DFT results

We ran r2SCAN on CdSnSCl2 [Cmcm] and found that its calculated band gap is 2.85 eV. Experimentally, CdSnSCl2 (orthorhombic) has a band gap of 2.87 eV.

When Cu_i^0 in monoclinic SnGe4O9 [C2, #5] (periodic cell with 28 atoms) is calculated with LDA (remark: doubtful: the moment doesn't fit the electron count, so bands are partly filled on this k-mesh), the net spin moment of the cell is 0.886 μB and the largest spin moment on one atom is 0.158 μB.

When triclinic SnRbCl2I(1 1 0) surface [P-1, #2] (slab thickness = 4.6 Å) is calculated with PBEsol, the surface energy is 0.08 J/m2.

We ran optPBE-vdW on Mg_Ag (next to 6 Ag and 6 Co) in triclinic Ag3Co5 [P1, #1] (site fraction 1/12) and found that its density of states within about 0.4 eV of the Fermi level is 1.097 states/eV per atom, its spin polarisation near the Fermi level is -70.99 %, its net spin moment of the cell is 32.21 μB and its largest spin moment on one atom is 1.683 μB.

We ran HSE12 on a neutral Sb-on-Ga antisite in GaAl3As2Sb2 [P-4m2] (32-atom cell) (remark: doubtful: the run may have ended in a false, metastable or unconverged electronic or spin state) and found that its calculated gap between filled and empty levels is 0.000 eV, its net spin moment of the cell is 0.000 μB and its largest spin moment on one atom is 0.024 μB.

We ran r²SCAN+D3(BJ)-ATM on a neutral Se vacancy (site 1 of 4) in CdZnSSe [Pm] (32-atom cell) and found that its calculated widest gap near the Fermi level is 1.639 eV and its calculated gap between filled and empty levels is 1.639 eV. Measurements on Cd0.5Zn0.5S0.5Se0.5 (wurtzite, P63mc) find a band gap of 2.45 eV (film, 300 K, optical transmission).

We ran r2SCAN on hexagonal Al3RuNb2(10-10) surface [P63/mmc, #194] (slab thickness = 4.5 Å) and found that its work function is 3.81 eV.

We ran optB88-vdW on orthorhombic TlAuSb [Pna21, #33] and found that its density of states within about 0.4 eV of the Fermi level is 0.315 states/eV per atom.

When Sn_V (site 1 of 2) in rhombohedral ZrV2MgO6 [R3, #146] (site fraction 1/8) is calculated with r2SCAN, the lattice constant a is 5.206 Å, the lattice constant c is 13.96 Å, the mean distance from the doped site to its 6 nearest neighbours is 2.068 Å and the change in volume per atom is 1.742 %.

We ran PET-MAD-S 1.6 (machine-learned potential) on Ag_Pd^0 in tetragonal AgPd2W [P4/mmm, #123] (supercell size: 32 atoms, reference: pure elements) and found that its formation energy is 0.97 eV.

We ran HISS+SOC on RhSnTe [P21/c] and found that its calculated smallest direct gap is 0.694 eV.

When La_Y in rhombohedral TaYN2 [R-3m, #166] (site fraction 1/7) is calculated with rev-vdW-DF2 (remark: doubtful: it includes the strain energy of another functional's geometry), the substitution energy is 1.43 eV.

When monoclinic Zn8PdCa3 [C2/m, #12] is calculated with HSE06, the density of states within about 0.4 eV of the Fermi level is 0.350 states/eV per atom.

When monoclinic InAuPd4(1 0 0) surface [C2/m, #12] (slab thickness = 12.6 Å) is calculated with r2SCAN, the density of states within about 0.2 eV of the Fermi level is 0.454 states/eV per atom.

When tetragonal Co2IrNiTi8 [I4/mmm, #139] is calculated with SOGGA, the net magnetic moment is 0.04 μB/atom.

We ran HSE06 on Fe_Cu in trigonal CuPd2Mg6 [P-3m1, #164] (site fraction 1/4) and found that its substitution energy is 1.03 eV.

We ran LDA on Pb_In in rhombohedral BiInO2 [R-3m, #166] (site fraction 1/7) and found that its density of states within about 0.4 eV of the Fermi level is 0.144 states/eV per atom.

We ran r²SCAN+rVV10 on a neutral Zr vacancy in ZrRuPdGa [I-4m2] (32-atom cell, from the pure elements) and found that its formation energy is 3.50 eV.

When orthorhombic Ga4Sc2La(0 0 1) surface [Immm, #71] (slab thickness = 8.8 Å) is calculated with PBEsol, the density of states within about 0.2 eV of the Fermi level is 0.558 states/eV per atom.

We ran HSE06 on v_Se^0 (4-fold site) in orthorhombic ZrCuTlSe3 [Cmcm, #63] (periodic cell with 36 atoms) and found that its calculated widest gap near the Fermi level is 1.246 eV and its calculated gap between filled and empty levels is 1.246 eV.

When the (010) surface of Sr2HfTe4 [Pbam] (13.1 Å film) is calculated with GLLB-SC, the calculated smallest direct gap is 1.618 eV.

We ran HSE06 on P_N (site 2 of 4) in triclinic TiCa4N4 [P-1, #2] (site fraction 1/16) and found that its lattice constant a is 6.003 Å, its lattice constant b is 5.970 Å, its lattice constant c is 9.348 Å, its mean distance from the doped site to its nearest neighbour is 2.378 Å and its change in volume per atom is 3.653 %.

We ran HSE06 on Ge_Ga in tetragonal GaNaTe2 [I-42d, #122] (site fraction 1/8) and found that its calculated widest gap near the Fermi level is 0.886 eV, its calculated gap between filled and empty levels is 0.508 eV, its net spin moment of the cell is 1 μB and its largest spin moment on one atom is 0.121 μB.

When Te_Se in rhombohedral Pd2Se3 [R-3c, #167] (site fraction 1/24) is calculated with PBEsol, the substitution energy is 0.08 eV.